Computed values

| formula | space group | case | theory | calculated smallest direct gap [eV] | experimental value |
|---|---|---|---|---|---|
| tetragonal perovskite BaTiO3 | - | biaxial ε∥ = +1%, (001) plane | HSE06 hybrid DFT | 3.446 | unstrained BaTiO3 (tetragonal, P4mm): smallest direct gap = 3.13 eV (single crystal, 298 K, from k^2 extrapolation, optical absorption edge) |
| BaCaTi2O6 | P4/mmm | on the lattice of BaSrTi2O6 | LAK | 2.536 | - |
| orthorhombic SnHfO4 | Cmmm, #65 | - | GW (G₀W₀@PBE) | 3.979 | - |
| monoclinic ScAlO3 | C2/c, #15 | at a pressure of 12 GPa | HSEsol | 5.878 | - |
| orthorhombic Pb4Sn2P2O13 | Imm2, #44 | in the Pb4Sn2Sb2O13 lattice | HSE06 hybrid DFT | 2.163 | - |
| trigonal ordered Cd0.8Hg0.2S | P3m1, #156 | P3m1 chemical order, 20% hetero-pairs | HSE06@PBE | 1.468 | - |
| InAl3O6 | R3 | +3% biaxial strain in the (11-20) plane | HSE06@PBE | 5.130 | - |
| tetragonal ThGeO4 | I41/amd, #141 | - | DFT-LDA | 4.129 | - |
| SrTiO3 | Amm2 | on the lattice of BaTiO3 | HSEsol | 4.511 | unstrained SrTiO3 (Pm-3m): smallest direct gap = 3.85 eV (spectroscopic ellipsometry at room temperature) |
| triclinic La3Y3TaNbO14 | P1, #1 | - | HSE06@PBE | 5.171 | - |
| ilmenite MgSnO3 | - | - | DFT (PBE) | 2.786 | - |
| CdSiCS | P3m1 | -1.5% uniaxial strain along [0001], other dimensions held | HSE06 hybrid DFT | 2.183 | - |